Computed values

Q: What does PET-MAD-S 1.6 (machine-learned potential) give for HfSnGe2O8 in I-4 (remark: without LO-TO splitting)?
A: The ω<sub>max</sub>(Γ) is 794 1/cm.

Q: What does SevenNet-0 (machine-learned potential) give for LaO<sub>2</sub>Sc in R-3m, no. 166 (under an applied pressure of 12 GPa) (remark: without LO-TO splitting)?
A: The ω<sub>max</sub>(Γ) is 680 1/cm.

Q: What does PBEsol give for HP3-S<sub>2</sub>Si ([100] axis strained uniaxially by -0.5%) (remark: without LO-TO splitting)?
A: The ω<sub>max</sub>(Γ) is 542 1/cm.
When unstrained S2Si (bulk chain structure of edge-sharing tetrahedra, Ibam) is measured, the highest zone-centre phonon is 630 cm⁻¹ (Raman).

Q: What does r2SCAN give for F<sub>3</sub>La<sub>3</sub>SSe<sub>2</sub> in R32, no. 155 (remark: without LO-TO splitting)?
A: The ω<sub>max</sub>(Γ) is 337 1/cm.

Task: estimate the PBEsol result for ordered Hg<sub>0.4</sub>Zn<sub>0.6</sub>S<sub>0.4</sub>Te<sub>0.6</sub> in R3m, no. 160 (under biaxial strain of +1% in the (10-10) plane, other dimensions fixed) (remark: without LO-TO splitting).
Answer: ω<sub>max</sub>(Γ) 305 1/cm

Task: estimate the MACE-MPA-0 (machine-learned potential) result for Cu<sub>4</sub>Zn<sub>5</sub> in I4/mmm, no. 139 (cell parameters taken from Au<sub>5</sub>Cu<sub>4</sub>) (remark: without LO-TO splitting).
Answer: ω<sub>max</sub>(Γ) 127 1/cm

Task: estimate the Stillinger-Weber (force field) result for SSeTeZn<sub>3</sub> in Imm2, no. 44 (remark: without LO-TO splitting).
Answer: ω<sub>max</sub>(Γ) 426 1/cm

Task: estimate the r2SCAN result for CdSe in R3m (on the lattice of CdS) (remark: without LO-TO splitting).
Answer: ω<sub>max</sub>(Γ) 234 1/cm